In the lab, unstrained AgInSe2 (I-42d) shows a band gap of 1.2 eV (polycrystal, 295 K, optical transmittance).
Q: What does revPBE give for AgInSe2 (silver indium selenide) (R-3m) (on the lattice of NaInSe2)?
A: The theoretical electronic band gap is 0.00 eV.

Task: estimate the GW (G0W0 from PBE) result for antifluorite Na2S (Fm-3m) (at 3 GPa).
Answer: theoretical electronic band gap 4.60 eV